Ge2N2O [#36], +2.4% uniaxial strain along [001] by PBE => volume per atom 14.5 Å^3/atom; vs measured: unstrained Ge2N2O (Cmc21): volume 13.68 Å³/atom (diffraction)